Calculated properties

DFT-r2SCAN predicts that Ni7O8 (Fm-3m) has a net magnetic moment μ of 0.0 Bohr magnetons per atom. DFT-r2SCAN predicts that BaNiC2 (I-4m2) has a bulk elastic modulus of 62 GPa. a fit to the RPA's screening (on r²SCAN's bands) predicts that LBO (lithium triborate) has an inverse screening length of 1.46 Å⁻¹. Experimentally, BP (F-43m) has a cohesive energy of 5.14 eV per atom (with the zero-point energy taken out). Experimentally, BP (cubic, F-43m) has a density of 2.97 g/cm³. DFT-r2SCAN predicts that boron phosphide (P-6m2) has a density of 2.00 g cm⁻³ and an atomization energy per atom of 4.88 eV/atom. DFT-PBE gives Zr3B4S (P-6m2) a formation energy from the elements of -1.2 eV/atom. DFT-PBE predicts that manganese selenide (P4$_{2}$cm) has a maximum on-site magnetic moment of 4.05 Bohr magnetons, a μ_0M_s of 0.00 T and an energy by which FM order is favored over the best competing order of -95 meV per magnetic atom. DFT-r2SCAN predicts that BaMnSbP (P4/nmm) has a formation energy from the elements of -0.9 eV/atom. G0W0 with spin-orbit coupling gives BaAlBO4 (P3c1) a computed electronic band gap of 7.3 eV. r²SCAN+rVV10 gives sodium bismuth selenide (Na$_{5}$Bi$_{4}$Se$_{9}$) (C2/m) (remark: the magnetic order is undecided) an abs((N_↑ − N_↓)/(N_↑ + N_↓)) at E$_{F}$ of 11 % and an energy by which FM order is favored over the best competing order of 2 meV per magnetic atom. Experimentally, SnZnLi2Se4 (Pc) has a band gap of 2.0 eV (monoclinic). DFT-HSE06 gives wurtz-kesterite SnZnLi$_{2}$Se$_{4}$ a computed minimum direct band gap of 2.58 eV. r²SCAN+U gives RhPdMn$_{2}$La$_{4}$O$_{12}$ (P-1) a maximum on-site magnetic moment of 3.37 Bohr magnetons, a μ_0M_s of 0.42 T and an energy by which FM order is favored over the best competing order of 27.8 meV per magnetic atom. DFT-r2SCAN gives lutetium palladium phosphide (LuPdP) (Pnma) a density of 10.17 g cm⁻³, an atomization energy per atom of 5.28 eV/atom and a density of states at the Fermi energy of 0.03 per eV per atom.